First-principles data

| Formula | Space group | Method | Remark | Cell volume per atom [Å³/atom] | experiment |
|---|---|---|---|---|---|
| YMn3Ga4O12 | Im-3 | r2SCAN+rVV10 | not the ground state | 9.9 | - |
| CoB | Cmcm | MACE-MPA-0 (machine-learned potential) | - | 7.9 | CoB (Pnma): volume 7.86 Å³/atom (diffraction) |